Compound, Space group, Case, experimental value, Method, Bulk modulus [GPa]
zincblende beryllium telluride, -, -1% uniaxial strain along [111], unstrained BeTe (F-43m): bulk modulus 66.8 GPa, PBEsol, 63
HfVWC2, R3m, -, -, MACE-MPA-0 (machine-learned potential), 260
scandium phosphide, Fm3̄m, on the lattice of ScAs, -, PBE, 66
TiNb₂CN₂, I4/mmm, -, -, PET-MAD-S 1.6 (machine-learned potential), 245
VRuN, P4/nmm, -, -, PET-OMAD-S (machine-learned potential), 297
alpha-KHF2, I4/mcm, at 4 GPa, KHF2 (I4/mcm) at ambient pressure: bulk modulus 25.1 GPa (powder), PBEsol, 50
hcp osmium, -, at 3 GPa, Os (P63/mmc) at ambient pressure: bulk modulus 405.2 GPa (300 K), PET-OMAD-S (machine-learned potential), 388
AuCu₂In, P3̄m1, -, -, PET-OMAD-S (machine-learned potential), 113
WGe2Ru, Fm-3m, -, -, PBE, 203
Mg₄Ni₃AgSb₄, P4̄3m, -, -, PET-OMAD-S (machine-learned potential), 80
K₄HI₃, Pm3̄m, -, -, AM05, 11
Ga₂AlP₂As, Cm, -, -, PET-OMat-S+D3(BJ) (machine-learned potential), 78
rocksalt magnesium selenide, -, -, "bulk modulus 62.8 GPa (powder, energy-dispersive X-ray diffraction under pressure)", PBEsol, 65
HfNbC₂, P4/mmm, -, -, r²SCAN, 278
SiSn, Imm2, -, -, PBEsol, 56
WV2, Fd-3m, -, -, r²SCAN, 248
GaAlN₂, R3m, -1.6% biaxial strain in the (0001) plane, -, PBEsol, 216
CuPt-ordered In₂PAs, -, -, -, PBEsol, 61
Hf₃MoN₄, P6̄m2, -, -, SevenNet-0 (machine-learned potential), 264
ZnGeN2, R-3m, -, -, PBEsol, 216
TaTiMo₂, Fm3̄m, -, -, EAM (force field), 204
InScN₂, P3m1, -, -, PET-OMAD-S (machine-learned potential), 139
O3-NaRhO₂, R3̄m, -, -, LDA, 143
half-Heusler ZrCoAs, -, -, -, PET-OMat-S (machine-learned potential), 133
scandium tantalate, I4̄m2, -, -, PBEsol, 177
TiPtSi, F4̄3m, -, -, PET-OMAD-S (machine-learned potential), 179
YScAlN₃, P3m1, -, -, PBEsol, 203
Pd₂Cd₃, P3̄m1, -, -, LDA, 122
Na₂HF, P4/mmm, -, -, PBE, 33
SrLa3, Pm-3m, -, -, PBEsol, 23
Ru2CuAl, Pmm2, -, -, PBEsol, 228
half-Heusler HfPtGe, -, -, -, PET-OMAD-S (machine-learned potential), 157